Computed values

At the hybrid DFT (HSE06) level, Ca2PI in R-3m shows a mean atomic volume of 29.9 Å³/atom. Experimentally, it has a volume of 29.75 Å³/atom (diffraction).

At the DFT (r2SCAN) level, Be2Si4C5 in P42/nmc shows a theoretical band-gap energy of 1.11 eV.

According to HSEsol, NaIn26As26I in R3m has a formation energy per atom of -0.33 eV atom⁻¹.

At the DFT (r2SCAN) level, the In2S (11-26) surface in P63/mmc (remark: perhaps lowered by a distortion) shows a surface formation energy of 0.14 J m⁻².

At the hybrid DFT (HSE06) level, Al2HfO5 in Pbam shows a theoretical band-gap energy of 5.19 eV.

According to DFT (r2SCAN), NaCu2Si2 in I4/mmm has a total magnetic moment per atom of 0.00 μB/atom.

According to DFT (r2SCAN), Ba4Ir3O10 in Cmce has a crystal density of 8.41 g/cc, an energy above the lowest-energy combination of other phases of -7 meV atom⁻¹, a cohesive energy per atom of 5.38 eV atom⁻¹ and a density of states at the Fermi level of 0.07 per eV per atom.

According to hybrid DFT (HSE06), Na6TlTe2 in P3m1 has a theoretical direct band gap of 0.36 eV and a theoretical band gap with SOC of 0.20 eV.

At the HSEsol level, YPaO4 in R-3m shows a mean atomic volume of 12.8 Å³/atom.

According to hybrid DFT (HSE06), CaO2 in C2/c has a theoretical band-gap energy of 5.17 eV.

At the DFT (r2SCAN) level, PbTi3O7 in P21/m shows a bulk modulus B of 151 GPa.

At the DFT (r2SCAN) level, Ta2Cu2In in P4/nmm shows a total magnetic moment per atom of 0.00 μB/atom.

According to r2SCAN+rVV10, AgBeAlTe3 in C2221 has a formation energy per atom of -0.38 eV atom⁻¹.

At the r2SCAN+rVV10 level, Li2PbGeTe4 in I-42m shows a crystal density of 5.69 g/cc and a cohesive energy per atom of 3.10 eV atom⁻¹.

At the DFT (r2SCAN) level, Li3Sc2Ir3 in P4/mmm shows a bulk modulus B of 76 GPa.

At the r2SCAN+rVV10 level, HgCd4S5 in R3m shows a total magnetic moment per atom of 0.00 μB/atom.

According to r2SCAN+rVV10, the Tl4Cu5Sc9S18 (2-1-11) surface in P31m has a surface formation energy of 0.71 J m⁻².

At the DFT (r2SCAN) level, BaTaReO3(PO4)2 in R3 (remark: the magnetic order is undecided) shows a largest local moment of 0.80 Bohr magnetons, a saturation magnetic polarisation J_s of 0.10 T, a magnitude of the spin polarisation P at the Fermi energy of 100 % and a ferromagnetic stabilization energy relative to the lowest competing magnetic order of 0.0 meV per magnetic atom.

According to r2SCAN+rVV10, Cs3TiF7 in P4/mbm has a total magnetic moment per atom of 0.00 μB/atom.

According to r2SCAN+rVV10, the (021) surface of BeGaAsTe in P2221 has a surface formation energy of 0.74 J m⁻².

At the DFT (r2SCAN) level, Mg4CoIr6P6 in Im-3m shows a mean atomic volume of 14.5 Å³/atom.

At the r2SCAN+rVV10 level, the (001) surface of Ba5Ir6B6 in I4/mmm shows a surface formation energy of 0.35 J m⁻².

According to DFT (r2SCAN), SrW2O7 in P-1 has a formation energy per atom of -2.59 eV atom⁻¹.

At the DFT (r2SCAN) level, Hf5PdGe2 in Cmcm shows a crystal density of 12.40 g/cc, an energy above the lowest-energy combination of other phases of 104 meV atom⁻¹, a cohesive energy per atom of 6.06 eV atom⁻¹ and a density of states at the Fermi level of 0.63 per eV per atom.